| Formula | Space group | Case | Theory | Result | lab value |
|---|---|---|---|---|---|
| In2Al5Sb4As3 | R3m | at 3 gigapascals | PET-OMAD-S+D3(BJ) (machine-learned potential) | lowest optical phonon frequency at Γ (imaginary shown as negative) 22.08 1/cm | - |
| LaRu2SiAs | I4mm | - | optB88-vdW | DOS within ~0.2 eV of EF 0.443 states/eV per atom | - |
| AsSeBr | R3m | - | PBEsol+D3(BJ) | CBM effective mass 0.34 mₑ | - |
| Cu3PS4 | Pmn21 | -0.8% biaxial strain in the (001) plane | PBEsol | average volume per atom 16.5 A^3/atom | unstrained Cu3PS4 (Pmn21): volume = 17.52 Å³/atom (diffraction) |
| Ti2MoC | C2/m | in the Ti2NbC lattice | HISS | computed band gap Eg 0.00 eV | - |
| RhCo3Al4 | P4/mmm | - | vdW-DF2 | average volume per atom 12.9 A^3/atom | - |
| Au3Ga3S3Te2Se | P31m | - | HSE06+D3(BJ) | formation energy from the elements -0.23 eV/atom | - |
| CaB2C2 | Pnnm | - | HISS | average volume per atom 10.8 A^3/atom | - |